Calculations on the (100) surface of Cs2RbMnO4 (space group Imm2) (15.7 Å film) with DFT-r2SCAN yield a largest spin moment on one atom of 1.555 μB.
Calculations on a neutral Fr vacancy in rhombohedral FrRb2Ag3Sb2 (space group R-3m, #166) (cell size N_atoms = 32) with DFT-PBEsol yield a largest spin moment on one atom of 0.050 μB.
With DFT-PBEsol, we obtain for hexagonal CeAgGe (space group P6_3mc, #186) a largest spin moment on one atom of 0.786 μB. As measured, it has an ordered moment of 1.6 μB (for Ce, neutron powder diffraction).
With DFT (LDA), we obtain for A-site-ordered perovskite YMn3Al4O12 (remark: not the ground state) a largest spin moment on one atom of 3.913 μB.
Calculations on monoclinic AlVNb2O8 (space group Cm, #8) with DFT-HSE06 yield a largest spin moment on one atom of 1.827 μB.
Calculations on LiFeSn2O6 (space group R3) with DFT-HSE06 yield a largest spin moment on one atom of 4.195 μB.
With DFT-r2SCAN, we obtain for the (11-20) facet of rhombohedral Eu2PI (space group R-3m, #166) (4.3 Å thin film) a largest spin moment on one atom of 6.892 μB.
With r2SCAN+rVV10, we obtain for a neutral Sn vacancy in monoclinic PdSnSe3 (space group C2/m, #12) (cell size N_atoms = 30) a largest spin moment on one atom of 0.476 μB.
Calculations on hexagonal perovskite RbCoCl3 (space group P63/mmc) with DFT-r2SCAN yield a largest spin moment on one atom of 2.625 μB. Experiment gives it an ordered moment of 3.19 μB (for Co, give or take 0.14, the moment's component along c, at 1.5 K, by neutron diffraction, on a powder).
Calculations on rhombohedral K4MnBr6 (space group R-3c, #167) with DFT-r2SCAN yield a largest spin moment on one atom of 4.627 μB.
With DFT-PBEsol, we obtain for a neutral P vacancy (site 4 of 4) in trigonal B3P2Sb (space group P3m1, #156) (cell size N_atoms = 48) (remark: doubtful: the cell, or its vacuum, may be too small for this result) a largest spin moment on one atom of 0.321 μB.
With BLYP, we obtain for CdCo2F6 (space group P-31m) a largest spin moment on one atom of 2.656 μB.